- orthorhombic AgZnMoO₅H in Pnma: r2SCAN+rVV10 theoretical least direct gap 2.66 eV
- Li2ICl in Fd-3m: hybrid DFT (HSE06) theoretical least direct gap 4.53 eV, theoretical band gap with spin-orbit coupling 4.22 eV
- orthorhombic KTaP₄O₁₃ in P2₁2₁2₁: hybrid DFT (HSE06) theoretical least direct gap 5.47 eV, theoretical band gap with spin-orbit coupling 5.38 eV
- monoclinic celsian Al₂BaSi₂O₈: hybrid DFT (HSE06) theoretical least direct gap 6.66 eV, density 3.36 g/cm³ [experimental value: density = 3.37 g/cm³ (celsian, from specific gravity)]
- cubic Ni₃ZrH₄ in P4̄3m: DFT (r2SCAN) theoretical least direct gap 0.27 eV
- monoclinic AlCa₃N₃ in P2₁/c: DFT (r2SCAN) theoretical least direct gap 3.22 eV
- rhombohedral HgTeF₆ in R3: hybrid DFT (HSE06) theoretical least direct gap 4.44 eV
- orthorhombic HNO₃ in Cmc2₁: hybrid DFT (HSE06) theoretical least direct gap 5.59 eV
- orthorhombic Cd₂PI in Pmc2₁: hybrid DFT (HSE06) theoretical least direct gap 2.17 eV
- monoclinic MgBaB₂O₅ in C2: hybrid DFT (HSE06) theoretical least direct gap 6.64 eV
- hexagonal IrBaCsH₆ in P6₃mc: hybrid DFT (HSE06) theoretical least direct gap 4.58 eV
- orthorhombic GeO₂ in Pna2₁: hybrid DFT (HSE06) theoretical least direct gap 5.80 eV [experimental value: GeO2 (rutile, P42/mnm): band gap = 4.68 eV (10 K, optical absorption)]